- HgHO (C2/m): rev-vdW-DF2 volume 17.3 Å³/atom
- FeSn5 (I4/mcm): r2SCAN meta-GGA bulk modulus 57 GPa
- UCuP2 (I4/mmm), +1.5% biaxial strain in the (001) plane: r2SCAN meta-GGA density of states within about 0.2 eV of the Fermi level 0.654 states/eV per atom, spin polarisation near the Fermi level 61.57 %, largest spin moment on one atom 1.908 μB
- C4H12I4N2 (P-1), at 4 GPa: DFT (PBEsol) volume 11.7 Å³/atom; vs expt.: C4H12I4N2 (P-1) at ambient pressure: volume = 14.74 Å³/atom (295 K, diffraction)
- C18H12N4 (P-1): r²SCAN+D3(BJ) lattice constant a 6.346 Å, lattice constant b 7.504 Å, lattice constant c 8.044 Å, density 1.320 g/cm³, mean distance to the nearest neighbour 1.141 Å; vs expt.: a = 6.389, b = 7.608, c = 8.311 Å (single crystal, 295 K, single-crystal X-ray diffraction, on the paper's own axes)
- BaZnPb2 (I4/mmm): DFT (PBEsol) volume 28.6 Å³/atom
- Zn5S3Se2 (Cm): r2SCAN meta-GGA mean distance from the Zn site to its 4 nearest neighbours 2.381 Å
- C4H10Se (P1): rVV10 mean electron mass 0.93 m_e